Simulation summary

crystal	space group	case	method	remark	result	measured
tetragonal CePd2Si2(103) surface	I4/mmm	-	r2SCAN	-	work function 3.8 eV	-
Nd$_{8}$Cr$_{7}$IrO$_{24}$	P$\bar{1}$, no. 2	-	r2SCAN+U	4f moments left out	largest atomic moment 2.39 μB; magnetisation 0.07 T; lead of parallel spins over the best other order -35 meV per magnetic atom	-
ErAgPb	P$\bar{6}$2m, no. 189	-	r2SCAN	4f moments left out	net magnetic moment 0.0 μB/atom	-
K$_{2}$PbBe$_{2}$F$_{8}$	R$\bar{3}$m, no. 166	-	r2SCAN	-	volume 13 Å³/atom	volume = 13.55 Å³/atom (diffraction)
Fe$_{2}$Ni$_{5}$Ga	Cmmm, no. 65	-	r2SCAN	-	root-mean-square Fermi velocity 4.02 10⁵ m/s; plasma frequency along a 5.05 eV; plasma frequency along b 5.15 eV; plasma frequency along c 5.09 eV	-
NiO	Fm-3m	(110) surface, on: cation	r2SCAN+U	with the NH3 split	adsorption energy of NH3 on a metal or metalloid ion -2.30 eV	-
CdPdAs$_{4}$O$_{12}$	P$\bar{3}$1m, no. 162	(0001) facet	r2SCAN	-	ionization energy 6.1 eV	-
LiScSiO$_{4}$	Pnma, no. 62	-	HSE06	-	theoretical band gap 6.7 eV	-